First-principles data

Formula  Space group  experiment  Theory  Lowest Γ-point phonon frequency excluding acoustic modes (imaginary reported as negative) [cm^-1]  Basal-plane resistivity due to electron-phonon scattering at room temperature [μΩ·cm]  Phonon-limited resistivity along the c axis at room temperature [μΩ·cm]  Electron-phonon interaction constant lambda  Average distance an electron travels between collisions at room temperature [nm]
TiAs  P4/nmm  TiAs (P63/mmc): resistivity 430 μΩ cm (powder, 300 K, four-lead)  GGA-PBEsol  88.42  18.68  71.46  0.396  5.017